Computed values

Ca₆GaN₅ (space group No. 193) was studied in r2SCAN+D3(BJ), where its formation energy equals -1.04 eV per atom.
Within PBEsol, ordered Sn₀.₅Ge₀.₂₅Si₀.₂₅O₂ (space group No. 6) is found to have a formation energy of -1.94 eV per atom.
Mg3Mn4Al2 (space group P-1) was studied in PBE, where its formation energy equals 0.06 eV per atom.
HfTiSiGeO8 (space group I-4m2) was studied in MACE-MPA-0 (machine-learned potential), where its formation energy equals -2.83 eV per atom.
Within PBEsol, Sr₂PbNbO₆ (space group No. 225) is found to have a formation energy of -2.36 eV per atom.
Within LDA, MoPt2-type VPt₂ is found to have a formation energy of -0.58 eV per atom. As measured, VPt2 (Immm) has a formation enthalpy of -111.6 kJ/mol (direct synthesis calorimetry at 1473 K).
Within LDA, HfSi₄C₄Sn (space group No. 160) (remark: doubtful: it includes the strain energy of another functional's geometry) is found to have a formation energy of -0.05 eV per atom.
Within PBEsol, Rb₂PbSnIBr₅ (space group No. 47) is found to have a formation energy of -1.27 eV per atom.
Within PBE+D3, ordered InTe₀.₂₅Se₀.₂₅S₀.₅ (space group No. 156) is found to have a formation energy of -0.49 eV per atom.
ordered Cd₀.₂₅Zn₀.₇₅O (space group No. 215) was studied in PBE, where its formation energy equals -1.28 eV per atom.
CdSnS₂ (space group No. 123) was studied in MACE-MPA-0 (machine-learned potential), where its formation energy equals -0.43 eV per atom.
Within PET-MAD-S 1.6 (machine-learned potential), CaMgH₄ (space group No. 123) is found to have a formation energy of -0.36 eV per atom.
Within MACE-MPA-0+D3(BJ) (machine-learned potential), Li₂PtH₄ (space group No. 139) is found to have a formation energy of -0.49 eV per atom.
Within WC, AgO₂ (space group No. 227) is found to have a formation energy of 0.30 eV per atom.
Within MACE-MPA-0 (machine-learned potential), Sc5FeSb3 (space group P63/mcm) is found to have a formation energy of -0.67 eV per atom.
L1₁-ordered PtCu was studied in PET-MAD-S 1.6 (machine-learned potential), where its formation energy equals -0.19 eV per atom.